Simulation summary

With HSE06 hybrid DFT, we obtain for YRu2In2C (space group P4/mmm) a volume of 17 Å³ per atom.
With HSE06 hybrid DFT, we obtain for Cs2TiF6 (space group Fm-3m) a volume of 21 Å³ per atom. In experiments on Cs2TiF6 (P-3m1), the volume is 18.59 Å³/atom (295 K, diffraction).
Calculations on L12 Ni3Fe (space group Pm-3m) (-3% uniaxial strain along [110]) with r2SCAN meta-GGA yield a volume of 11 Å³ per atom. Experiment gives unstrained Ni3Fe (Pm-3m) a volume of 11.14 Å³/atom (diffraction).
With PET-OMat-S (machine-learned potential), we obtain for Li<sub>3</sub>TaS<sub>4</sub> (space group No. 215) a volume of 28 Å³ per atom.
Calculations on ZrTiSi2 (space group Amm2) with r2SCAN+rVV10 yield a volume of 16 Å³ per atom.
With vdW-DF-C09, we obtain for Cu<sub>2</sub>PtNi (space group No. 47) a volume of 12 Å³ per atom.
Calculations on CdZn3Te4 (space group Pmm2) with DFT (PBEsol) yield a volume of 29 Å³ per atom.
Calculations on Pb<sub>5</sub>CdS<sub>5</sub>Se (space group No. 156) (uniaxial strain ε = +2% along [0001]) with r2SCAN meta-GGA yield a volume of 26 Å³ per atom.
With r2SCAN+rVV10, we obtain for CsCl-type MnRh a volume of 14 Å³ per atom. In experiments on MnRh (Pm-3m), the volume is 14.20 Å³/atom (diffraction).
With optB88-vdW, we obtain for LaIrGe<sub>2</sub>Si (space group No. 107) a volume of 20 Å³ per atom.
With r2SCAN+rVV10, we obtain for PdNi2InSb (space group P3m1) (at 7.5 GPa) a volume of 15 Å³ per atom.
With r2SCAN meta-GGA, we obtain for Ba<sub>2</sub>SrF<sub>6</sub> (space group No. 71) a volume of 19 Å³ per atom.
With r2SCAN meta-GGA, we obtain for CuAgSn<sub>2</sub>N<sub>2</sub>O<sub>2</sub> (space group No. 6) a volume of 17 Å³ per atom.
With DFT-LDA, we obtain for GeZr<sub>2</sub>S<sub>3</sub>Se<sub>3</sub> (space group No. 156) ((10-10)-plane biaxial strain: -1.5%) a volume of 21 Å³ per atom.
With WC, we obtain for D022 TaPd3 (space group I4/mmm) (+1.5% biaxial strain in the (001) plane) a volume of 15 Å³ per atom. In experiments on unstrained TaPd3 (I4/mmm), the volume is 15.01 Å³/atom (diffraction).
With N12, we obtain for NaAgAl<sub>2</sub>S<sub>4</sub> (space group No. 82) ((001)-plane biaxial strain: +1%) a volume of 21 Å³ per atom.
With DFT (PBEsol), we obtain for Lu<sub>2</sub>Pt<sub>2</sub>Al (space group No. 12) a volume of 19 Å³ per atom.
Calculations on HgMg3Se3Te (space group P3m1) (+1.2% biaxial strain in the (11-20) plane) with B3LYP+SOC yield a volume of 30 Å³ per atom.
Calculations on BaHOCl (space group No. 186) with optB88-vdW yield a volume of 22 Å³ per atom.
With PET-MAD-S 1.6 (machine-learned potential), we obtain for AlBF<sub>4</sub> (space group No. 121) a volume of 14 Å³ per atom.
Calculations on Zr<sub>6</sub>Ti<sub>4</sub>AgAu (space group No. 139) with EAM (force field) yield a volume of 21 Å³ per atom.
Calculations on SiH<sub>3</sub>I (space group No. 31) with HSE06+D3 yield a volume of 22 Å³ per atom. Experimentally, SiH3I (P21/c) has a volume of 19.59 Å³/atom (diffraction).
Calculations on TaP (space group No. 109) ((001)-plane biaxial strain: -1.6%) with MACE-MPA-0 (machine-learned potential) yield a volume of 15 Å³ per atom.
Calculations on Ga<sub>2</sub>SbB<sub>2</sub>P<sub>5</sub> (space group No. 8) with DFT-LDA yield a volume of 18 Å³ per atom.